AuAg7InSn (Pm), +0.8% uniaxial strain along [001] | SevenNet-0 (machine-learned potential) | V/N: 19.5 A^3/atom
AlIn5P4As2 (Cm) | PBEsol (remark: without LO-TO splitting) | highest optical phonon frequency at Γ: 395 cm⁻¹
Ga4In2P5As (Cm) | PET-OMAD-S+D3(BJ) (machine-learned potential) | bulk modulus K: 76 GPa
ordered GeS0.25Se0.5Te0.25 (Pm), uniaxial strain ∥ [001]: +4.5% | rev-vdW-DF2 | V/N: 24.9 A^3/atom
rock salt BaS (Fm-3m) | PBE | V/N: 33.1 A^3/atom; vs measured: volume = 32.58 Å³/atom (diffraction)
Cu2InAlSe4 (P-3m1) | PBE | single-crystal elastic constant C44: 2.96 GPa | VRH Poisson's ratio: 0.383 | harmonic mean of the directional hole effective masses: 0.635 m₀
L21 Co2CrSi | WC | magnetic moment per atom: 1.00 μ_B/atom
PbHgSeTe (R3m) | PBE | lowest optical phonon frequency at Γ (imaginary shown as negative): 16.85 cm⁻¹